First-principles data

Within r2SCAN, Ni3Ti-type Pd3Zr is found to have a volume of 16.0 Å³ per atom. When it is measured, the volume is 15.74 Å³/atom (diffraction).
Within B3LYP, luberoite (Pt5Se4) is found to have a volume of 19.7 Å³ per atom. In the lab, Pt5Se4 (P21/c) shows a volume of 18.35 Å³/atom (diffraction).
WMnO4 [P2/c] was studied in PBEsol, where its highest phonon at Γ with LO-TO splitting equals 784 cm⁻¹.
Within optB88-vdW, matlockite-type BaClF [P4/nmm] is found to have a bulk modulus of 48 GPa. Measurements on it find a bulk modulus of 62 GPa.
CsSbS2 [P21/c] was studied in BLYP (remark: it relaxed far from the starting structure), where its volume equals 70.0 Å³ per atom. Experiment gives it a volume of 32.64 Å³/atom (diffraction).
YbIn3 [Pm-3m] was studied in rVV10, where its volume equals 25.6 Å³ per atom. Experimentally, YbIn3 (Pm-3m) has a volume of 24.60 Å³/atom (diffraction).
V2Ba3O8 [R-3m] was studied in PBE+U, where its highest phonon at Γ with LO-TO splitting equals 902 cm⁻¹.
α-Zn3P2 [P42/nmc] was studied in vdW-DF-cx, where its energy of formation equals -0.16 eV per atom. As measured, it has a formation enthalpy of -38 kcal/mol (298 K).